DFT results

With PBEsol+SOC, we obtain for MnCo3Ga2 (P2/m) a magnetization M of 0.76 μB/atom.

Calculations on hcp Co (P63/mmc) (+4.5% shear strain between [1-100] and [0001]) with PBEsol yield a magnetization M of 1.58 μB/atom. Experiment gives unstrained Co (P63/mmc) a saturation moment per atom of 1.72 μB (single crystal, Magnetization curves down to 2.4 K).

Calculations on L12 MnPd3 (Pm-3m) with HSE06 yield a magnetization M of 1.30 μB/atom.

Calculations on Ag2RhCu (P4mm) with TPSS yield a magnetization M of 0.14 μB/atom.

Calculations on CuV2O6 (P-1) (+1% uniaxial strain along [001], other dimensions held) with rev-vdW-DF2+U yield a magnetization M of 0.11 μB/atom.

With PBEsol, we obtain for FeCo4Mn (P3m1) a magnetization M of 0.89 μB/atom.

With rVV10, we obtain for Ca2HfVSb4 (P2/m) a magnetization M of 0.20 μB/atom.

With DD-r2SCANH, we obtain for cubic MnZrF6 a magnetization M of 0.62 μB/atom.

With TM, we obtain for HfFe4Pd (F-43m) (+2.25% shear strain between [110] and [001]) a magnetization M of 1.44 μB/atom.

With HSE06, we obtain for Co2FeGa (P4/mmm) (on the lattice of Co2FeAl) a magnetization M of 1.40 μB/atom. Experimentally, unstrained Co2FeGa (Fm-3m) has a saturation moment per atom of 1.292 μB.

Calculations on Sc2MnNi2Sn (P-3m1) with r2SCAN yield a magnetization M of 0.75 μB/atom.

With HSE06, we obtain for SrVF6 (R-3m) (+2% biaxial strain in the (11-20) plane) a magnetization M of 0.12 μB/atom.

Calculations on HfVSi2O7 (C2) with HSE06 yield a magnetization M of 0.27 μB/atom.

With PBEsol+SOC, we obtain for Mn2FeGa (P4/mmm) a magnetization M of 1.40 μB/atom. Experiment gives Mn2FeGa (tetragonal Heusler (D0_22-type), I4/mmm) a saturation moment per atom of 0.1775 μB (5 K, magnetometry).

With LDA, we obtain for Mn5Ga (Cmmm) a magnetization M of 0.55 μB/atom.

Calculations on MnAu4 (I4/m) with LDA yield a magnetization M of 0.81 μB/atom. Experiment gives MnAu4 (I4/m) a saturation moment per atom of 0.82 μB (tetragonal Ni4Mo-type, 4 K, SQUID magnetometry).

With Hartree-Fock, we obtain for Cs2KMoF6 (Fm-3m) a magnetization M of 0.30 μB/atom.

Calculations on Co2PdPt5 (I4/mmm) with HISS yield a magnetization M of 0.91 μB/atom.

With PBEsol, we obtain for CeZrPd2Sb2 (C2/m) (-3% uniaxial strain along [11-20]) a magnetization M of 0.00 μB/atom.

With SCAN+rVV10, we obtain for Rb4RuO4 (C2/m) (+3.38% shear strain between [100] and [010]) a magnetization M of 0.22 μB/atom.

With HSE06, we obtain for GdY5Ag4Al2 (I4/mmm) a magnetization M of 0.60 μB/atom.

With r2SCAN, we obtain for Sc3Co2PdAg3Zn3 (Imm2) a magnetization M of 0.20 μB/atom.

With r2SCAN+rVV10, we obtain for Sc2MnFeAu8 (I4/mmm) a magnetization M of 0.64 μB/atom.

With r2SCAN, we obtain for CuAl2-type FeGe2 a magnetization M of 0.56 μB/atom.

With BLYP, we obtain for Mn3ZnC (Pm-3m) a magnetization M of 1.42 μB/atom. As measured, it has a saturation moment per atom of 0.948 μB (perovskite, printed per Mn atom).

With HSE06, we obtain for NiPbF6 (R-3) a magnetization M of 0.25 μB/atom.

Calculations on VPd3 (Pm-3m) (+0.75% uniaxial strain along [111]) with r2SCAN+SOC (remark: not the ground state; doubtful) yield a magnetization M of 0.33 μB/atom.

With PBEsol+SOC, we obtain for ScMn5 (F-43m) (remark: not the ground state) a magnetization M of 1.49 μB/atom.

With AM05, we obtain for Fe7Pd (R-3m) a magnetization M of 2.36 μB/atom.

Calculations on CaRhCoP2 (I-4m2) (+4.5% shear strain between [110] and [001]) with PBEsol+SOC yield a magnetization M of 0.18 μB/atom.

With HLE17, we obtain for CoBi2O6 (P-31m) (+1.6% uniaxial strain along [0001]) a magnetization M of 0.33 μB/atom.

Calculations on SrRuO3 (I4/mcm) with PBEsol yield a magnetization M of 0.33 μB/atom. Experiment gives SrRuO3 (Pnma) a saturation moment per atom of 0.32 μB.